Calculated properties

* Pb2TiSnO6 (space group Pmm2): GGA-PBE average volume per atom 13.8 Å^3/atom
* TiMoN2 (space group No. 164), +1.5% biaxial strain in the (0001) plane: GGA-PBE average volume per atom 10.1 Å^3/atom
* Mg3CdZn2O6 (space group No. 8): MACE-MPA-0 (machine-learned potential) lowest zone-center optical phonon frequency (negative if imaginary) 62.33 cm⁻¹
* beta-Sn3N4 (space group P63/m): GGA-PBE D_calc 5.703 g cm⁻³, ⟨dNN⟩ 2.051 Å, unit cell dimension a 8.937 Å, lattice constant c 3.470 Å, mean distance between the tin site and the 4 closest atoms 2.059 Å; vs experimental value: Sn3N4 (γ, spinel, Fd-3m): density 7.42 g/cm³
* CrNiAs (space group No. 189), -3.6% biaxial strain in the (0001) plane: MACE-MPA-0 (machine-learned potential) strain energy 25.68 meV/atom, mean in-plane stress σ∥ (positive = tensile) -9.030 GPa
* LiBiS3 (space group No. 167): r²SCAN calculated E_gap 0.00 eV
* TaNb2CN2 (space group No. 44), +3% biaxial strain in the (001) plane: r²SCAN maximum first-shell bond length around carbon 2.261 Å, strain along the (001) plane normal -2.702 %
* Mg4Zn3O7 (space group R3m): GGA-PBE average volume per atom 9.9 Å^3/atom
* V6CuNi (space group No. 200): MACE-MPA-0 (machine-learned potential) bulk elastic modulus 134 GPa
* rock-salt SnSe (space group Fm-3m), +1.2% biaxial strain in the (110) plane: GGA-PBE average volume per atom 28.2 Å^3/atom; vs experimental value: unstrained SnSe (Fm-3m): volume 27.27 Å³/atom (diffraction)
* BaGeO2, sheet, on the lattice of PbGeO2: GGA-PBE reciprocal of the direction-averaged inverse hole effective mass 1.884 m0
* ZrCr4N5 (space group No. 166): MACE-MPA-0 (machine-learned potential) (remark: without LO-TO splitting) highest phonon wavenumber at q = 0 (without LO–TO splitting) 463 cm⁻¹